DFT results

crystal	space group	method	result	experiment
TaTiWSi₆	Fmm2	PBEsol	Debye temperature derived from elastic moduli 602.0 K	-
Ca₃Ag₂Zn	Cmmm	WC	DOS near EF (about ±0.2 eV) 0.783 states/eV per atom	-
YTaO4	Cmc21	SevenNet-l3i5 (machine-learned potential)	enthalpy of formation -3.18 eV per atom	YTaO4 (M' monoclinic, P2/c): formation enthalpy = -2067 kJ/mol (powder, 298 K, oxide melt solution calorimetry with literature oxide enthalpies)
CaBi₂HfO₆	R3	MACE-MPA-0 (machine-learned potential)	lowest optical phonon frequency at Γ (imaginary shown as negative) 67.92 cm⁻¹	-